* As₂Se₅ in #43: rev-vdW-DF2 (remark: doubtful: it relaxed to a cell whose proportions differ from the given one's by over 8%) electron effective mass 0.54 m_e
* Ga₂LiNaSe₄ in #20, uniaxial [010] strain of +1.5%: r2SCAN+D3(BJ)-ATM electron effective mass 0.30 m_e
* Al₂InPAs₂ in #44: GGA-PBE electron effective mass 0.09 m_e
* beta-BiI in C2/m, +3% biaxial strain in the (001) plane: PBE+D3(BJ) electron effective mass 0.15 m_e [lab value: BiI (C2/m): electron mass 0.15 m_e (2.6e+18 carriers per cm³, in the basal plane, Shubnikov-de Haas cyclotron mass)]
* NbLi₂AsO₆ in #148, lattice parameters set to Li₂NbSbO₆ values: GGA-PBE electron effective mass 0.64 m_e
* β-Si₃N₄, uniaxial [11̄00] strain of -1.2%: GGA-PBEsol electron effective mass 0.50 m_e [lab value: Si3N4 (amorphous): electron mass 0.5 m_e (film, approximate value)]
* KH3F4 in R-3c, +4.5% uniaxial strain along [1-100], other dimensions held: GGA-PBE electron effective mass 0.62 m_e
* Ge₄SSe₂Te in #6: DFT-LDA (remark: doubtful) electron effective mass 0.22 m_e
* HfGeO4 in I41/a: GLLB-SC electron effective mass 0.48 m_e
* WSe₃ in #14: GGA-PBEsol (remark: doubtful: the gap is so narrow that the bands may be inverted) electron effective mass 0.32 m_e
* Zr₂TiHfO₈ in #111, uniaxial [001] strain of -1.5%: GGA-PBEsol (remark: doubtful) electron effective mass 1.95 m_e
* B₄N₃P in #8, under biaxial strain of -0.75% in the (001) plane: GFN1-xTB (tight binding) electron effective mass 1.72 m_e